PET-OMat-S (machine-learned potential) gives TaRuN in P4/nmm a volume of 12.2 Å³/atom.
PET-OMat-S (machine-learned potential) predicts that InCoNb2S2 in Pm, no. 6 has a volume of 16.7 Å³/atom.
PET-OMat-S (machine-learned potential) predicts that ZrNbCN in P4/mmm, no. 123 (P = 4 GPa) has a volume of 11.7 Å³/atom.
DFT-PBEsol predicts that BeLiAgS2 in I-4m2, no. 119 has a volume of 14.9 Å³/atom.
PBE+U predicts that V2MnLi2O7 in Cmcm, no. 63 has a volume of 10.2 Å³/atom.
PET-OMAD-S (machine-learned potential) gives berthierite (FeSb2S4) in Pnma, no. 62 ((001) biaxial strain, ε = +2.4%) a volume of 19.4 Å³/atom. Experiment gives unstrained FeSb2S4 (Pnma) a volume of 21.65 Å³/atom (diffraction).
DFT (r2SCAN) gives Ba5Cl2Br8 in P4/n a volume of 35.5 Å³/atom.
PBE+D3(BJ) gives Sb2Te3 (antimony telluride) in Pnma, no. 62 (+2.4% uniaxial deformation along [001]) a volume of 31.8 Å³/atom. When unstrained Sb2Te3 (R-3m) is measured, the volume is 31.24 Å³/atom (diffraction).